ThOTe [P4/nmm]
functional: HSE06+D3
theoretical smallest direct gap: 0.54 eV
expt.: optical gap 1.45 eV (at an unstated temperature, by optical absorption, on a single crystal)

CsCl-type TmCd [Pm-3m]
functional: BLYP
unit cell dimension a: 3.748 Å
expt.: a = 3.66 Å

hcp Dy [P63/mmc]
functional: DFT (r2SCAN)
c33: 81.6 GPa
c44: 25.3 GPa
c66: 26.0 GPa
expt.: C33 78.71 GPa (hexagonal, single crystal, 298 K), C44 24 GPa (α, hcp, 300 K), C66 26.4 GPa (hexagonal, single crystal, 4.2 K)

trirutile-type NiTa2O6
functional: vdW-DF-cx
formation energy from the elements: -2.44 eV/atom

D023 HfAl3 [I4/mmm]
functional: vdW-DF3-opt2
unit cell dimension a: 3.981 Å
unit-cell parameter c: 17.119 Å
expt.: a = 3.988, c = 17.157 Å (diffraction)

A15 V3Si [Pm-3n]
functional: BEEF-vdW
incompressibility: 198 GPa
expt.: bulk modulus 176 GPa (300 K)

sodium molybdenum oxide (Na2MoO4) [Fd-3m]
functional: DFT-PBEsol
static k value: 6.4
expt.: static permittivity 4.1 (ceramic, microwave, 13.394 GHz)

yttrium nickel carbide (YNiC2) [Amm2]
functional: DFT (r2SCAN)
unit-cell parameter c: 5.981 Å
expt.: a = 3.572, b = 4.507, c = 6.032 Å (single crystal, 320 K, single-crystal X-ray diffraction, on the paper's own axes)

red bronze KMo3O9 [C2/m]
functional: DFT-PBEsol
spin magnetic moment of Mo: 0.00 μB

Ca3Ga3TaSi2O14 [P321]
functional: revPBE+D3
remark: of the electrons alone, at long wavelengths
refraction index: 1.87
birefringence: 0.0822

Rb3Nb2AsSe11 [Cc]
functional: DFT (r2SCAN)
V/N: 30.5 A^3/atom
expt.: volume 29.12 Å³/atom (diffraction)

K2Sn2S5 [C2/c]
functional: MS2
V/N: 27.1 A^3/atom

α-Sn [Fd-3m]
functional: DFT-PBEsol
unit cell dimension a: 6.538 Å
expt.: a = 6.489 Å (alpha)

marcasite FeTe2 [Pnnm]
functional: vdW-DF2
V/N: 24.2 A^3/atom
expt.: volume 21.44 Å³/atom (diffraction)

Na3Li(SO4)2·6H2O [R3c]
functional: r²SCAN+D4
formation energy from the elements: -1.48 eV/atom

orthorhombic NdGaO3
functional: DFT (LDA)
V/N: 11.2 A^3/atom
expt.: volume 11.44 Å³/atom (diffraction)

YCl3 [C2/m]
functional: LAK
formation energy from the elements: -2.69 eV/atom
expt.: formation enthalpy -1000 kJ/mol (monoclinic, 298 K)

AgBiP2S6 [P-1]
functional: HSE06+D3
theoretical Eg: 1.96 eV
expt.: band gap 1.7 eV (powder, 295 K, diffuse reflectance)

Pb3Bi(PO4)3 [Cc]
functional: hybrid DFT (HSE06)
theoretical smallest direct gap: 5.13 eV

α-As2Te3 [C2/m]
functional: HSE06+D3
formation energy from the elements: -0.01 eV/atom
expt.: formation enthalpy -37.7 kJ/mol (monoclinic, 298.15 K)

Ba5Ta4O15 [P-3m1]
functional: PBE0
static k value: 42.1
expt.: static permittivity 30.2 (powder, microwave dielectric resonator)

Be [P63/mmc]
functional: r²SCAN+D3
V/N: 7.7 A^3/atom
expt.: volume 8.11 Å³/atom (diffraction)

tetragonal CsPb2Br5 [I4/mcm]
functional: DFT (r2SCAN)
unit cell dimension a: 8.531 Å
unit-cell parameter c: 15.559 Å
expt.: a = 8.48, c = 15.25 Å (body-centered tetragonal, 300 K)

CsTmZnTe3 [Cmcm]
functional: optB86b-vdW
formation energy from the elements: -1.10 eV/atom

rhombohedral perovskite CsGeCl3
functional: LAK
theoretical Eg: 2.48 eV

copper zinc tin sulfide (Cu2ZnSnS4) [I-4]
functional: PBE+D3
formation energy from the elements: -0.46 eV/atom
expt.: formation enthalpy -0.606 eV per atom (at 298 K, by reaction calorimetry from simple sulphides)

vanadium germanide (V5Ge3) [I4/mcm]
functional: BLYP
magnetization M: 0.00 Bohr magnetons per atom

cesium yttrium zinc selenide (CsYZnSe3) [Cmcm], on the r2SCAN+rVV10 structure
functional: G0W0 from PBE
theoretical Eg: 3.59 eV
expt.: optical gap 2.41 eV (orthorhombic, (010) face)

PdPb2 intermetallic [I4/mcm]
functional: BEEF-vdW
formation energy from the elements: -0.19 eV/atom

rock-salt YbTe
functional: rev-vdW-DF2
G_iso: 29.9 GPa
E_iso: 71.9 GPa
ν (polycrystalline): 0.201
c11: 113 GPa
c12: 3.6 GPa
c13: 3.6 GPa

cubic KTaO3
functional: rVV10
unit cell dimension a: 4.036 Å
expt.: a = 3.984 Å (X-ray powder diffraction)

sodium tantalum oxide (Na2Ta4O11) [R-3c], on the r2SCAN structure
functional: r²SCAN0
theoretical Eg: 6.12 eV
expt.: band gap 4.3 eV (powder)